DFT results

4H-silicon carbide, initially P63mc, polymorph 1; HSE06; computed direct band gap: 4.417 eV; vs observed: SiC (3C, F-43m): smallest direct gap = 6.0 eV (298 K)
ordered GaSe0.5S0.5 (P-6m2); PBE+D4; formation enthalpy: -0.62 eV per atom
Li2FeNiO4 (I-4m2), -0.8% (110) biaxial strain; PBEsol (remark: doubtful); density of states within about 0.2 eV of the Fermi energy: 0.615 states/eV per atom
Heusler FeCo2Ge (Fm-3m); PBEsol (remark: doubtful); density of states within about 0.2 eV of the Fermi energy: 0.893 states/eV per atom; near-E_F spin polarization: -56.55 %
B27 iron monoboride, +2% (001) biaxial strain; PBE; density of states within about 0.2 eV of the Fermi energy: 0.798 states/eV per atom; near-E_F spin polarization: -69.42 %; largest local magnetic moment (spin contribution): 1.264 Bohr magnetons; mean in-plane stress (negative in compression): 9.622 GPa; vs observed: unstrained FeB (Pnma): ordered moment = 1.1 μB (for Fe, 4 K, magnetisation)
CoNiSnS4 (Cm); MACE-MPA-0 (machine-learned potential); bulk elastic modulus: 65 GPa
Ti4CN3 (C2/m), +2% biaxial strain in the (010) plane, other dimensions held; PBE; mean nearest-neighbour (NN) spacing: 2.148 angstrom; distance from titanium to the closest atom in its first coordination shell: 2.145 angstrom; maximum distance from Ti to its first-shell neighbors: 2.206 angstrom
WNi (P4/mmm), +0.8% (001) biaxial strain; LDA; density of states within about 0.2 eV of the Fermi energy: 0.841 states/eV per atom; mean magnitude of the group velocity on the Fermi surface: 4.365 10⁵ m/s; ΔE vs. the undeformed cell: 2.301 meV/atom; mean in-plane stress (negative in compression): 4.069 GPa